DFT results

Q: What does DFT-HSE06 give for Ca3SeC3 [P-6m2] (+2% biaxial strain in the (0001) plane, other dimensions held)?
A: The calculated minimum vertical band gap is 2.647 eV, the strain-induced change in total energy is 7.698 meV/atom and the half-trace of the in-plane stress tensor (compression negative) is 3.201 GPa.

Task: estimate the DFT (LDA) result for tetragonal ZrSnO4 [#141].
Answer: calculated minimum vertical band gap 2.723 eV

Task: estimate the DFT (LDA) result for trigonal AlSnTe3 [#162] (under biaxial strain of -2% in the (0001) plane).
Answer: calculated minimum vertical band gap 0.433 eV

Q: What does DFT-HSE06 give for rhombohedral Hg4ZnS3Se2 [#160]?
A: The calculated minimum vertical band gap is 0.294 eV.

Task: estimate the WC result for rhombohedral YIrH6 [#166].
Answer: calculated minimum vertical band gap 2.601 eV

Task: estimate the DFT-PBEsol result for cubic K2LiAlF6.
Answer: calculated minimum vertical band gap 7.683 eV

Task: estimate the evGW0@r²SCAN result for tetragonal LiCdPO4 [#82].
Answer: calculated minimum vertical band gap 7.079 eV

Task: estimate the r²SCANh result for Cd2AgAlTe4 [I-42m] (on the lattice of Mg2AgAlTe4).
Answer: calculated minimum vertical band gap 1.954 eV

Q: What does GW (G0W0@PBE) give for rhombohedral lead metastannate (PbSnO3) [#167]?
A: The calculated minimum vertical band gap is 3.452 eV.
Experimentally, PbSnO3 (Fd-3m) has a band gap of 2.8 eV (powder, UV-vis diffuse reflectance).

Q: What does DD-r²SCANH give for tetragonal AgInCl4 [#82] (under 3 GPa)?
A: The calculated minimum vertical band gap is 5.131 eV.

Q: What does DFT-HSE06 give for orthorhombic SnGe5Si2 [#38]?
A: The calculated minimum vertical band gap is 0.296 eV.

Task: estimate the GW (G0W0@r²SCAN) result for monoclinic YSeO3F [#11] (under uniaxial strain of -1.5% in the [100] direction).
Answer: calculated minimum vertical band gap 6.799 eV

Task: estimate the DFT-PBEsol result for K2NaH2F [Cm] (-2.4% biaxial strain in the (001) plane).
Answer: calculated minimum vertical band gap 3.419 eV

Q: What does DFT-HSE06 give for tetragonal silicon disulfide [#122] ([110], [001] shear strain component = +2.25%)?
A: The calculated minimum vertical band gap is 4.342 eV.

Q: What does r²SCAN+SOC give for rhombohedral Be2Mg2Se3Te [#160] (under uniaxial strain of -1% in the [1-100] direction)?
A: The calculated minimum vertical band gap is 1.427 eV.

Task: estimate the DFT-r2SCAN result for orthorhombic ScGaAlN3 [#44] (under 7.5 GPa).
Answer: calculated minimum vertical band gap 2.531 eV

Q: What does DFT-HSE06 give for antifluorite magnesium silicide (under biaxial strain of +3% in the (110) plane)?
A: The calculated minimum vertical band gap is 1.983 eV, the strain-induced change in total energy is 15.37 meV/atom and the half-trace of the in-plane stress tensor (compression negative) is 3.663 GPa.
In experiments on unstrained Mg2Si (Fm-3m), the smallest direct gap is 2.17 eV.

Q: What does DD-r²SCANH give for orthorhombic CsBrF2 [#58] (under 4 GPa)?
A: The calculated minimum vertical band gap is 7.316 eV.

Q: What does DFT-r2SCAN give for K2AgI2Br [Immm]?
A: The calculated minimum vertical band gap is 2.870 eV.

Task: estimate the vdW-DF3-opt1 result for trigonal silver thiogallate (AgGaS2) [#156].
Answer: calculated minimum vertical band gap 1.007 eV
When AgGaS2 (I-42d) is measured, the band gap is 2.62 eV (298 K).

Task: estimate the DFT-HSE06 result for cubic cadmium selenide [#216] (under biaxial strain of -1.2% in the (110) plane).
Answer: calculated minimum vertical band gap 1.489 eV
Measurements on unstrained CdSe (zincblende, F-43m) find a band gap of 1.7 eV (300 K).

Q: What does DFT-HSE06 give for rhombohedral In3Ga4P6As [#160] (under biaxial strain of -3% in the (0001) plane)?
A: The calculated minimum vertical band gap is 1.615 eV, the strain-induced change in total energy is 22.72 meV/atom and the half-trace of the in-plane stress tensor (compression negative) is -5.503 GPa.

Task: estimate the DSH result for orthorhombic TiGeSi2O8 [#71] (under biaxial strain of +1.6% in the (001) plane).
Answer: calculated minimum vertical band gap 4.926 eV

Task: estimate the HISS+SOC result for CsK3AuCl3 [Pm-3m] (+3% biaxial strain in the (111) plane, other dimensions held).
Answer: calculated minimum vertical band gap 4.492 eV